Simulation summary

ZnN₄H₈Br₂ [C2/m] (ε_biax = +2% in the (001) plane) was studied in r2SCAN, where its mean atomic volume equals 10.6 Å^3/atom. Ca₂BiTaO₆ [P2₁/c] (at 16 GPa) was studied in r²SCAN+rVV10, where its mean atomic volume equals 12.4 Å^3/atom. Within PBE, L10 NiFe is found to have a mean atomic volume of 11.4 Å^3/atom. In experiments on it, the volume is 11.49 Å³/atom (diffraction). Bi₂MnFeO₆ [R3] (ε_biax = +1.5% in the (0001) plane) was studied in PBEsol, where its mean atomic volume equals 11.8 Å^3/atom. InGaAlSb₃ [Imm2] (ε_biax = +2% in the (100) plane) was studied in PBE, where its mean atomic volume equals 33.1 Å^3/atom. W2MoO9 [Cmmm] (+1.5% uniaxial strain along [001]) was studied in PBEsol, where its mean atomic volume equals 15.2 Å^3/atom. ordered In₀.₅Ga₀.₅N [P3m1] (ε_[112̄0] = -0.5%, uniaxial) was studied in GFN1-xTB (tight binding), where its mean atomic volume equals 14.9 Å^3/atom. Within r²SCAN+rVV10, tetragonal BiOCl [P4/nmm] is found to have a mean atomic volume of 18.6 Å^3/atom. As measured, BiOCl (P4/nmm) has a volume of 18.52 Å³/atom (diffraction). Within LDA, ZrTa₂C₃ [C2/m] (C2/m ordering) is found to have a mean atomic volume of 11.3 Å^3/atom. ordered AlSe₀.₅S₀.₅ [P6̄m2] (ε_biax = -2.25% in the (0001) plane) was studied in r²SCAN+rVV10, where its mean atomic volume equals 22.6 Å^3/atom. La₂MoSbSe₂ [P4̄m2] was studied in PET-OMat-S (machine-learned potential), where its mean atomic volume equals 27.1 Å^3/atom. CuZr [Cm] (ε_biax = -0.75% in the (001) plane) was studied in MACE-MPA-0 (machine-learned potential), where its mean atomic volume equals 17.7 Å^3/atom. FeCoB [Ima2] (+0.75% biaxial strain in the (001) plane) was studied in LDA, where its mean atomic volume equals 8.4 Å^3/atom. Within PBEsol, HfW2Mo3N6 [P-3m1] (+0.75% biaxial strain in the (11-20) plane) is found to have a mean atomic volume of 10.2 Å^3/atom. Within r2SCAN, Pb₄Zr₂Sb₂O₁₃ [Imm2] (ε_[100] = -1.2%, uniaxial) is found to have a mean atomic volume of 14.5 Å^3/atom. AgTe₃ [Im3̄m] (ε_[111] = -0.75%, uniaxial) was studied in LDA, where its mean atomic volume equals 26.8 Å^3/atom. When unstrained AgTe3 (R3m) is measured, the volume is 28.44 Å³/atom (diffraction).